Formula  Symmetry  Case  Theory  Remark  Result  lab value
MnFe2Co3Ni4  Pmm2  -  PBEsol  doubtful  average distance between Co and its 12 nearest neighbours 2.455 Å  -
TaMo₃CN  Imm2  (100) surface, 6.4 Å thick film  r²SCAN  -  average nearest-neighbour interatomic distance 2.076 Å; geometric slab thickness excluding atomic radii 4.732 Å; shortest interatomic distance 2.006 Å  -
Ni₄Si  I4/m  (110) surface, 15.3 Å thick film  r2SCAN+rVV10  -  surface energy 3.02 J m-2  -
La₂Ir₃AgGa₄  P4̄m2  -  SOGGA  -  density of electronic states g(E) within roughly 0.4 eV on either side of the Fermi level 0.701 states/eV per atom  -
stannite Cu₂HgSnTe₄  -  ruthenium at the tin position, 1/4 substitution  r²SCAN  -  energy of substitution 1.31 eV  -
La6AlSb2  P-62m  (10-10) surface, 7.3 Å film  HSE12  doubtful: it includes the strain energy of another functional's geometry  surface energy 0.83 J m-2  -
HfTi₂Se  -  film, in (110) orientation,, thickness: approx. 10 Å, indexing: ordered cell, substitution: V for outermost Ti  r²SCAN  -  magnetic moment 0.45 μ_B/atom  -
SnGe₂Si₉  Cm  lead at the tin position, 1/4 substitution  r2SCAN+rVV10  -  energy of substitution 0.73 eV  -
RbHgF₂Br  P2₁/m  (010) surface, 9.7 Å thick film  PET-MAD-S 1.6 (machine-learned potential)  -  surface energy 0.20 J m-2  -
cubic BaZrO3  Pm-3m  Na substituting for Zr, 1 in 8  r2SCAN+rVV10  doubtful: the moment doesn't fit the electron count, so bands are partly filled on this k-mesh  net magnetic moment of the simulation cell (spin only) 2.851 Bohr magnetons; maximum atom-resolved spin moment 0.378 Bohr magnetons  -
skippenite (Bi2Se2Te)  R-3m  Ta substituting for Bi, 1 in 14  optB86b-vdW  doubtful: it includes the strain energy of another functional's geometry  energy of substitution 0.76 eV  -
Ca₂Cu₂CoO₂S₂  I4/mmm  -  BEEF-vdW  -  density of electronic states g(E) within roughly 0.4 eV on either side of the Fermi level 0.379 states/eV per atom; spin polarisation near the Fermi level -76.28 %  -
Mg₄RhPd₂Ag  R3̄m  neutral rhodium vacancy defect, 32-atom supercell, referenced to the pure elements  PBEsol  -  formation energy E_f 0.82 eV  -
ordered ZrTa₀.₅Nb₀.₅Te₄  P3̄m1  neutral zirconium vacancy defect, periodic cell with 36 atoms  BEEF-vdW  -  density of electronic states g(E) within roughly 0.4 eV on either side of the Fermi level 0.569 states/eV per atom  -
post-perovskite MgGeO₃  -  (110) surface, 10.8 Å thick film  HISS+SOC  -  theoretical electronic band gap 4.81 eV  bulk MgGeO3 (Pbca): optical gap = 5.68 eV (polycrystal, 295 K, diffuse reflectance)
YCrO3  Pnma  (001) surface, 10.4 Å film  PBEsol+U  not the ground state  magnetic moment 0.60 μ_B/atom  -
RbLiO  Pnma  (010) surface, 8.7 Å thick film  WC  -  theoretical electronic band gap 1.83 eV  -
CoPtCu₂  P4mm  (110) surface, 5.6 Å thick film  HSE06  -  density of electronic states g(E) within roughly 0.2 eV on either side of the Fermi level 0.319 states/eV per atom; spin polarisation near the Fermi level -18.79 %; maximum atom-resolved spin moment 2.332 Bohr magnetons  -
Al₂BP₂As  I4̄m2  (100) surface, 9.1 Å thick film  HSE06  -  theoretical lowest direct band-gap energy E_dir 1.189 eV  -
L12 TaCo₃  Pm3̄m  -  HSE06  -  theoretical electronic band gap 0.00 eV  -
Sc₄Rh₃Cu  P4/mmm  (110) surface, 9.0 Å thick film  r²SCAN  -  density of electronic states g(E) within roughly 0.2 eV on either side of the Fermi level 0.656 states/eV per atom  -
IrCo₁₄Ni  P4/mmm  gallium at the cobalt position (site 5 of 5), 1/28 substitution  r2SCAN+rVV10  -  density of electronic states g(E) within roughly 0.4 eV on either side of the Fermi level 0.794 states/eV per atom; spin polarisation near the Fermi level -64.97 %; maximum atom-resolved spin moment 2.001 Bohr magnetons  -
RuRh₂Co  P4/mmm  -  r²SCAN  doubtful  formation enthalpy 0.04 eV atom⁻¹  -
PbCdI₄  C2/m  nanosheet, 2-layer  LDA  -  E_vac − E_VBM 6.32 eV  -
HfTi2SiO8  P2  F substituting for O (next to 1 Si), 1 in 16  LDA  -  net magnetic moment of the simulation cell (spin only) 1 Bohr magnetons; maximum atom-resolved spin moment 0.453 Bohr magnetons  -
Ti₂Ge  I4/mmm  (001) surface, 21.4 Å thick film  HISS  -  density of electronic states g(E) within roughly 0.2 eV on either side of the Fermi level 0.711 states/eV per atom  -
InSbSe  Pm  nanosheet, 1 ML  GAM  doubtful  E_vac − E_VBM 5.08 eV  -
PuOI  P4/nmm  -  HSE12s  -  maximum atom-resolved spin moment 4.966 Bohr magnetons  -
YCrPt6  P4/mmm  neutral Pt vacancy (next to 8 Pt and 4 Y), 32-atom cell  r²SCAN  -  density of electronic states g(E) within roughly 0.4 eV on either side of the Fermi level 0.886 states/eV per atom; spin polarisation near the Fermi level 32.58 %; net magnetic moment of the simulation cell (spin only) 11.62 Bohr magnetons; maximum atom-resolved spin moment 3.264 Bohr magnetons  -
CoNiAs  F-43m  -  r²SCAN  -  atomic volume 12.9 Å^3/atom  -
Ni6In2C  Fm-3m  (111) surface, 4.3 Å film  r²SCAN  -  average nearest-neighbour interatomic distance 2.067 Å; geometric slab thickness excluding atomic radii 2.938 Å; shortest interatomic distance 1.883 Å  -
NaHgSe  C2/m  (010) surface, 10.7 Å thick film  PBEsol  -  theoretical electronic band gap 1.46 eV  -